Formula	Space group	Case	Functional	Remark	Result	experimental value
B20 RuGe	-	-	DFT-r2SCAN	-	r2SCAN electron-phonon coupling constant λ at a doping of 0.1 holes per atom 0.19; r2SCAN logarithmically averaged phonon energy ħω_log at a doping of 0.1 holes per atom 18.7 meV; r2SCAN superconducting transition temperature from anisotropic theory with 0.1 holes per atom 0.0 K; superconducting critical temperature Tc at a hole concentration of 0.1 per atom in r2SCAN 0.0 K	-
ZnGaAlS₄	I4̄, No. 82	-	DFT-HSE06	-	V/N 21.2 Å³/atom	-
Sr₂La₂MgTi₃O₁₂	P1, No. 1	-	DFT-HSE06	-	V/N 12.0 Å³/atom	-
GdScS₃	Pnma, No. 62	-	Boltzmann equation in r2SCAN	without scattering by spins	anisotropy factor κ_lat(max)/κ_lat(min) at T = 300 K from the BTE with the r2SCAN meta-GGA 1.16; smallest eigenvalue of the κL tensor at 300 K (r2SCAN-BTE) 2.02 W/(m K); directionally averaged lattice contribution to the thermal conductivity at 300 K (DFT, r2SCAN) 2.14 W/(m K)	-
Sr6ScGa(BO3)6	R-3	-	a fit to the RPA's screening (on r2SCAN's bands)	-	range-separation parameter μ 1.45 Å⁻¹	-
MgBeTe₂	I4̄2d, No. 122	-	PBE0	-	E_form -0.74 eV/atom	-
Zr3Rh3In	Cmcm	-	linear response in r2SCAN	-	λep 0.46	-
LiCuZrTe₃(001) surface	C2/m, No. 12	-	DFT-r2SCAN	-	ionisation energy 3.68 eV	-
CaCu₂Sn₂	C2/m, No. 12	-	r2SCAN+rVV10	-	Drude plasma frequency for E ∥ a 5.84 eV; b-axis plasma frequency 5.51 eV; plasma frequency ωp along c 4.38 eV; maximum directional plasma frequency ωp,max 5.84 eV	-
Ti₅Zn₂Al	I4/mmm, No. 139	-	DFT-r2SCAN	-	V/N 16.1 Å³/atom	-
Ba8V7O22	R-3m	-	PBEsol+U, on the structure from r2SCAN+U	-	electronic part of the relative permittivity (εel) 7.26	-
Ba2GeO4	I4/mmm	-	r2SCAN0	-	net spin moment 0.00 Bohr magnetons per atom	-
Nb5Si4	P41212	-	DFT-r2SCAN	-	compression modulus 195 GPa	-
BaNiAl₄	Cmcm, No. 63	-	time-dependent r2SCAN	-	TDDFT principal electron energy-loss peak position 14.4 eV	-
Sc₄Bi₃Te	Pmm2, No. 25	spin-orbit: if heavy	the Boltzmann equation for a metal (r2SCAN, scaled by Ziman's formula, with PBEsol's spin-orbit correction)	-	phonon-limited resistivity at 77 K from the Ziman formula (r2SCAN, including any spin-orbit correction) 4.00 μΩ-cm	-
orthorhombic Ca2Si	Pnma	-	DFT-HSE06	-	calculated Eg (direct) 0.71 eV	band gap = 0.9 eV (298 K, from conductivity slope or optical absorption edge, not stated which)
Mg₄CdSe₅	Cmc2₁, No. 36	temperature: 300	Boltzmann equation in r2SCAN	-	directionally averaged lattice contribution to the thermal conductivity at 300 K (DFT, r2SCAN) 6.2 W/(m K); smallest eigenvalue of the κL tensor at 300 K (r2SCAN-BTE) 4.89 W/(m K); anisotropy factor κ_lat(max)/κ_lat(min) at T = 300 K from the BTE with the r2SCAN meta-GGA 1.60; average phonon linewidth-to-frequency ratio at 300 K from the Boltzmann transport equation with r2SCAN 0.94 %; fraction of the phonon thermal conductivity carried by interband tunneling at 300 K (r2SCAN BTE) 3.09 %	-
CsBaBr3	R3c	-	PBEsol, with HSE06's band energies	-	weighted electron mobility μ(m*_DOS/me)^(3/2) 6 cm²/(V s); hole mobility weighted by the density-of-states effective mass to the power 3/2 4 cm²/(V s); hole mobility perpendicular to the c axis in a tetragonal, trigonal or hexagonal crystal 0.0 cm²/(V s); electron mobility μn parallel to c (tetragonal, trigonal or hexagonal symmetry) 21 cm²/(V s); ambipolar charge-carrier mobility (μ_amb) 0.6 cm²/(V s)	-
LiHfGe₂	P4/nmm, No. 129	-	Meep, on r2SCAN	-	wire-grid polarizer extinction ratio at 248 nm 30.2 dB; TM transmittance of the wire-grid polarizer at 248 nm 48 %	-
MgHgF₄	P2₁/c, No. 14	-	DD-r2SCANH with spin-orbit coupling	-	calculated band-gap energy 6.64 eV	-
Na₃Pt₇B₂	R3̄m, No. 166	-	DFT-r2SCAN	-	r2SCAN electron-phonon resistivity at 300 K in the lowest-resistivity direction 16.72 μΩ-cm	-
TiOBr	Pmmn, No. 59	-	rev-vdW-DF2	-	E_form -2.25 eV/atom	-
KPd₆Se₂	R3̄m, No. 166	-	DFT-r2SCAN	-	V/N 22.9 Å³/atom	-
CdCN₂	R3̄m, No. 166	-	DFT-r2SCAN	-	calculated Eg (direct) 2.72 eV	-
HgGa₄Sb₄Te	R3m, No. 160	-	DFT-HSE06	-	calculated band-gap energy 0.47 eV	-
zinc-blende AlP	F-43m	-	DFT-r2SCAN	-	absolute ratio of negative- to positive-Grüneisen mode contributions to thermal expansion at 300 K, calculated with r²SCAN 27 %; mean linear thermal expansion coefficient at 300 K within the full quasi-harmonic approximation (r2SCAN) 3.5 ppm/K; maximum directional CTE α_max (r2SCAN, 300 K) 3.5 ppm/K; min. directional CLTE (r2SCAN, 300 K) 3.5 ppm/K; thermal expansion coefficient along the axis of lowest expansion at 300 K calculated with r2SCAN 3.5 ppm/K	linear thermal expansion coefficient = 4.5 10⁻⁶/K (zinc blende)
chalcopyrite MgSiAs₂	-	-	DD-r2SCANH with spin-orbit coupling	-	calculated band-gap energy 1.94 eV	band gap = 1.83 eV
Ca₅VN₅	Pbcm, No. 57	-	Boltzmann equation in r2SCAN	-	fraction of the phonon thermal conductivity carried by interband tunneling at 300 K (r2SCAN BTE) 15.12 %; anisotropy factor κ_lat(max)/κ_lat(min) at T = 300 K from the BTE with the r2SCAN meta-GGA 1.17; smallest eigenvalue of the κL tensor at 300 K (r2SCAN-BTE) 4.05 W/(m K); r2SCAN average phonon linewidth-to-frequency ratio at 300 K 2.1 %; directionally averaged lattice contribution to the thermal conductivity at 300 K (DFT, r2SCAN) 4.32 W/(m K)	-
Hf4Al2CN	P-3m1	-	DFT-r2SCAN	-	median-to-maximum ratio of the plasma frequencies along the three principal axes 1; α_sol (flat surface) 48 %; light transmittance τv of a layer of thickness 10 nm under daylight illumination 29 %; Q_LSP (−ε′/ε″) at 633 nm 0.00; 633 nm reflectivity 45 %; reflectivity difference ΔR between polarisations at λ = 633 nm 5 points	-
Ba2UAs3	C2/m	-	DFT-r2SCAN	-	modulus of rigidity 28 GPa; modulus of elasticity 71 GPa	-
beta-Ca₃Al₂N₄	-	-	DFT-r2SCAN	-	net spin moment 0.00 Bohr magnetons per atom	-
La₂Bi₄O₉	C2, No. 5	-	DD-r2SCANH with spin-orbit coupling	-	calculated band-gap energy 2.94 eV	-